Nb5Si3 (I4/mcm) / r²SCAN / density ρ 7.07 g/cc / formation energy ΔE<sub>cp</sub> relative to the most competing phases -61 meV/atom / atomisation energy per atom 6.51 eV per atom / DOS(E<sub>F</sub>) 0.37 per eV per atom [expt.: density 7.19 g/cm³ (β, X-ray)]
Cs2CdCl4 (Fddd) / PBE / computed E<sub>g</sub> 4.19 eV [expt.: Cs2CdCl4 (Ruddlesden-Popper n=1, I4/mmm): optical gap 4.91 eV (nanostructure, 11 nm, diffuse reflectance UV-vis)]
Ru<sub>2</sub>CuSr<sub>3</sub>O<sub>9</sub> (C2/c, #15) / HSE06 / maximum local magnetic moment 1.50 μ_B / magnetization 0.06 T / energy of the lowest non-ferromagnetic order relative to the ferromagnetic state -34 meV per magnetic atom
Nb<sub>2</sub>Ti<sub>2</sub>As<sub>3</sub> (I2<sub>1</sub>3, #199) / PBEsol / heat of formation -0.77 eV per atom
In<sub>2</sub>LiNaPo<sub>4</sub> (I-4, #82) / HSE06 / computed E<sub>g</sub> 1.22 eV
Bi<sub>2</sub>MgSrCs<sub>2</sub> (P2<sub>1</sub>/m, #11) / r2SCAN+rVV10 / K<sub>0</sub> 17 GPa
Tl<sub>4</sub>CsI<sub>5</sub> (R-3m, #166) / PBE / volume per atom 43.2 Å³ per atom
CoNiTlSe<sub>2</sub> (P4/nmm, #129) / r²SCAN / maximum local magnetic moment 2.12 μ_B / magnetization 0.15 T / absolute value of the spin polarization at E<sub>F</sub> 7 %